Calculated properties

crystal & space group & system & functional & remark & result & measured \\
\hline
L12-ordered Fe$_{3}$Pt & - & - & DFT (PBEsol) & - & V/N 12.4 Å³ per atom & volume = 14.49 Å³/atom (diffraction) \\
Ge$_{3}$SeSn$_{2}$Te$_{4}$ & Cm & - & r2SCAN meta-GGA & - & V/N 29.2 Å³ per atom & - \\
Cr3C2 & Cmcm & +2.4% uniaxial strain along [010] & MACE-MPA-0 (machine-learned potential) & - & V/N 8.8 Å³ per atom & unstrained Cr3C2 (Pnma): volume = 8.98 Å³/atom (diffraction) \\
CdHg$_{2}$MgSe$_{4}$ & P4mm & using the MgCdHg$_{2}$S$_{4}$ cell parameters & BEEF-vdW & - & calculated electronic band gap 0.00 eV & - \\
CCuPS & Cm & - & HSE06 hybrid DFT & - & calculated electronic band gap 0.44 eV & - \\
K4TaNb3N8 & P-4 & - & r2SCAN meta-GGA & - & threshold energy for strong absorption (10 per micrometer) 2.909 eV; reflectivity at 589 nm 21.46 %; optical constant n at 589 nm 2.726; optical extinction coefficient at a wavelength of 589 nm 0.000; optical constant n at 193 nm 2.197; optical extinction coefficient at a wavelength of 193 nm 1.245 & - \\
C$_{8}$H$_{5}$IN$_{2}$O$_{6}$ & P$\bar{1}$ & - & HSE06+D3(BJ) & - & calculated min. direct gap 3.216 eV & - \\
CdPb$_{4}$Se$_{3}$Te$_{2}$ & Cm & using the CdHg$_{4}$Se$_{3}$Te$_{2}$ cell parameters & HISS & - & calculated electronic band gap 0.98 eV & - \\
Cu$_{2}$NiO$_{2}$ & C2/c & ↑↓↑↓ spin order & HSE06 hybrid DFT & - & largest local spin magnetic moment μ$_{spin}$ 1.649 μ_B; energy relative to the FM-initialized state 12.29 meV per Ni atom & - \\
In3Al2P3As2 & R3m & at 2 GPa & r2SCAN meta-GGA & - & calculated min. direct gap 1.291 eV & - \\
Br$_{2}$CTe$_{4}$ & Pna2$_{1}$ & - & HSE06 hybrid DFT & - & electron effective mass 0.58 m_e & - \\
FeMnNi$_{4}$Pt$_{2}$ & Pmm2 & - & PET-OMat-S (machine-learned potential) & - & formation energy from the elements -0.19 eV per atom & - \\
PbB2SnO6 & R-3 & - & r2SCAN meta-GGA & doubtful: two programs disagree under PBEsol & direction-averaged hole mass m$_{h}$ (harmonic mean) 1.897 m_e & - \\
Ag$_{3}$AuIn$_{8}$ & I4/m & - & BEEF-vdW & doubtful: it includes the strain energy of another functional's geometry & ΔE vs. P422 order 0.259 meV atom⁻¹ & - \\
Hf2NiSi2 & C2/m & - & DFT-LDA & doubtful: it includes the strain energy of another functional's geometry & formation energy from the elements -0.94 eV per atom & - \\
Mn3Ag2 & I4/mmm & - & DFT (PBEsol) & doubtful & bulk modulus B$_{0}$ 127 GPa & - \\
ruthenium(VIII) oxide & C2/c & - & TASK & - & threshold energy for strong absorption (10 per micrometer) 3.092 eV; reflectivity at 589 nm 20.38 %; optical constant n at 589 nm 2.646; optical extinction coefficient at a wavelength of 589 nm 0.000; optical constant n at 193 nm 1.877; optical extinction coefficient at a wavelength of 193 nm 1.432 & - \\
Co$_{2}$WZn & P4/mmm & -1.6% (001) biaxial strain & SevenNet-l3i5 (machine-learned potential) & doubtful: it relaxed to a cell whose proportions differ from the given one's by over 8% & energy relative to the unstrained structure 8.338 meV atom⁻¹; mean in-plane stress (negative in compression) -6.970 GPa & - \\
Cd$_{4}$Hf$_{3}$O$_{12}$Sn & P$\bar{1}$ & +3% [001] uniaxial strain, lateral dimensions fixed & r2SCAN meta-GGA & - & calculated min. direct gap 2.581 eV & - \\
PbMgSn3Se2Te3 & Amm2 & - & r2SCAN meta-GGA & - & V/N 30.0 Å³ per atom & - \\
C$_{4}$ScZr & P6/mmm & - & DFT (PBEsol) & - & formation energy from the elements 0.47 eV per atom & - \\
Ge$_{6}$Se$_{5}$Te & C2/m & - & r2SCAN meta-GGA & - & V/N 23.4 Å³ per atom & - \\
AgHgLiSiTe$_{4}$ & Pc & - & SevenNet-l3i5 (machine-learned potential) & without LO-TO splitting & top zone-centre optical mode 345 cm⁻¹ & - \\
Fe$_{5}$Nb$_{4}$Zr & P4/mmm & at a pressure of 6 GPa & PET-OMat-S (machine-learned potential) & - & Voigt–Reuss–Hill shear modulus 52.28 GPa; Young's modulus (Voigt–Reuss–Hill average) 144.1 GPa; single-crystal elastic constant C11 266.1 GPa; single-crystal elastic constant C12 160.4 GPa; single-crystal elastic constant C13 165.5 GPa; single-crystal elastic constant C33 263.8 GPa & - \\